hexagonal cadmium telluride by GGA-PBEsol => second-order elastic constant C<sub>33</sub> 69.73 GPa, second-order elastic constant C<sub>44</sub> 11.64 GPa, Poisson's ratio from the Hill-averaged bulk and shear moduli 0.349, polycrystalline longitudinal sound velocity 3.189 km s⁻¹, isotropic aggregate V<sub>S</sub> 1.537 km s⁻¹, Debye temperature from elastic constants 158.3 K; vs experiment: CdTe (F-43m): Poisson's ratio 0.4, longitudinal speed of sound 3.08 km/s, Debye temperature 162 K; CdTe (zincblende, F-43m): transverse speed of sound 1.7 km/s (300 K)
tetragonal zirconium silicon telluride in P4/nmm, no. 129, fixed ZrGeTe cell by PBE+D3(BJ) => second-order elastic constant C<sub>33</sub> 100.5 GPa, second-order elastic constant C<sub>44</sub> 70.79 GPa
GaAlP2 in R3m, on the lattice of GaAlAs2 by GGA-PBEsol => second-order elastic constant C<sub>33</sub> 114.5 GPa, second-order elastic constant C<sub>44</sub> 39.25 GPa, Poisson's ratio from the Hill-averaged bulk and shear moduli 0.141, polycrystalline longitudinal sound velocity 6.057 km s⁻¹, isotropic aggregate V<sub>S</sub> 3.918 km s⁻¹, Debye temperature from elastic constants 447.9 K
WZ aluminum arsenide by PW91 => second-order elastic constant C<sub>33</sub> 142.5 GPa, second-order elastic constant C<sub>44</sub> 32.08 GPa
tetragonal CaPbHf<sub>2</sub>O<sub>6</sub> in P4/mmm, no. 123 by GGA-PBEsol => second-order elastic constant C<sub>33</sub> 371.3 GPa, second-order elastic constant C<sub>44</sub> 50.89 GPa, Poisson's ratio from the Hill-averaged bulk and shear moduli 0.297, polycrystalline longitudinal sound velocity 5.832 km s⁻¹, isotropic aggregate V<sub>S</sub> 3.131 km s⁻¹, Debye temperature from elastic constants 435.9 K
hexagonal tungsten diselenide in P6<sub>3</sub>/mmc, no. 194, fixed WS<sub>2</sub> cell by rVV10 => second-order elastic constant C<sub>33</sub> 173.4 GPa, second-order elastic constant C<sub>44</sub> 44.74 GPa, Poisson's ratio from the Hill-averaged bulk and shear moduli 0.251; vs experiment: WSe2 (2H, P63/mmc): C33 52.1 GPa (few layers, 300 K, Raman spectroscopy with linear chain analysis), C44 18.6 GPa (few layers, 300 K, Raman spectroscopy with linear chain analysis)
beta-magnesium arsenide in P-3m1, no. 164 by GGA-PBEsol => second-order elastic constant C<sub>33</sub> 94.31 GPa, second-order elastic constant C<sub>44</sub> 27.24 GPa, Poisson's ratio from the Hill-averaged bulk and shear moduli 0.301, polycrystalline longitudinal sound velocity 5.097 km s⁻¹, isotropic aggregate V<sub>S</sub> 2.718 km s⁻¹, Debye temperature from elastic constants 327.6 K
tetragonal AlSc<sub>4</sub>N<sub>5</sub> in I4/m, no. 87 by GGA-PBEsol => second-order elastic constant C<sub>33</sub> 408.0 GPa, second-order elastic constant C<sub>44</sub> 175.1 GPa, Poisson's ratio from the Hill-averaged bulk and shear moduli 0.203, polycrystalline longitudinal sound velocity 10.02 km s⁻¹, isotropic aggregate V<sub>S</sub> 6.119 km s⁻¹, Debye temperature from elastic constants 913.3 K
trigonal TaWMo<sub>2</sub>S<sub>8</sub> in P3m1, no. 156 by GFN1-xTB (tight binding) => second-order elastic constant C<sub>33</sub> 88.94 GPa, second-order elastic constant C<sub>44</sub> 7.13 GPa
Ca4P2O in I4/mmm by r²SCAN => second-order elastic constant C<sub>33</sub> 130.9 GPa, second-order elastic constant C<sub>44</sub> 43.54 GPa, Poisson's ratio from the Hill-averaged bulk and shear moduli 0.208, polycrystalline longitudinal sound velocity 7.104 km s⁻¹, isotropic aggregate V<sub>S</sub> 4.312 km s⁻¹, Debye temperature from elastic constants 508.2 K
trigonal Re<sub>2</sub>SSe<sub>3</sub> in P-3m1, no. 164 by PBE+D3(BJ) => second-order elastic constant C<sub>33</sub> 71.09 GPa, second-order elastic constant C<sub>44</sub> 22.11 GPa
wurtzite gallium arsenide by GGA-PBE => second-order elastic constant C<sub>33</sub> 138.1 GPa, second-order elastic constant C<sub>44</sub> 32.47 GPa, Poisson's ratio from the Hill-averaged bulk and shear moduli 0.229, calculated Vickers hardness (empirical relation) 6.029 GPa, polycrystalline longitudinal sound velocity 4.742 km s⁻¹, isotropic aggregate V<sub>S</sub> 2.811 km s⁻¹; vs experiment: GaAs (F-43m): Poisson's ratio 0.24, Knoop hardness 7.5 GPa, longitudinal speed of sound 5.24 km/s, transverse speed of sound 3.35 km/s (single crystal, 300 K, piezoelectrically active shear mode)